MgYAg2 (space group Fm-3m) by LAK -> volume 22 Å³/atom
Ni2AuAl (space group P4/mmm) by PBEsol -> energy of formation -0.4 eV/atom
CoGa (space group P213) by HSE06 (remark: doubtful) -> volume 14 Å³/atom; vs measured: CoGa (Pm-3m): volume 11.92 Å³/atom (diffraction)
epsilon-indium monoselenide (space group P-6m2), ε_[11-20] = +1.5%, uniaxial by LDA -> energy relative to the unstrained cell 1.079 meV/atom, uniaxial stress, positive in tension 0.837 GPa
LaCu2HgSi (space group I4mm) by PET-OMat-S (machine-learned potential) (remark: without LO-TO splitting) -> top optical phonon 308 cm-1
AgVGe (space group P4/nmm) by LDA -> volume 15 Å³/atom
YLa2Al2 (space group Cmmm) by r2SCAN+SOC (remark: doubtful: it includes the strain energy of another functional's geometry) -> energy of formation -0.3 eV/atom
CsKPdC2 (space group P3m1), with the lattice vectors of RbKPdC2 by MACE-MPA-0 (machine-learned potential) -> lowest optical phonon at the zone centre (negative if imaginary) 39.94 cm⁻¹
MgGaBi (space group F-43m) by HSE06 -> volume 27 Å³/atom
ordered Hg0.4Zn0.6S0.4Te0.6 (space group R3m), (10-10)-plane biaxial strain: +0.5% by Stillinger-Weber (force field) -> volume 27 Å³/atom
yttrium oxyselenide (Y2O2Se) (space group P-3m1), ε_[11-20] = -1%, uniaxial by ωB97X -> calculated band gap 7.8 eV
bismuth orthovanadate (BiVO4) (space group I41/a), with the lattice vectors of InVO4 by r²SCAN (remark: without LO-TO splitting) -> top optical phonon 883 cm-1; vs measured: unstrained BiVO4 (monoclinic fergusonite-type (scheelite-derived), C2/c): highest zone-centre phonon 830 cm⁻¹ (single crystal, 300 K, Raman spectroscopy)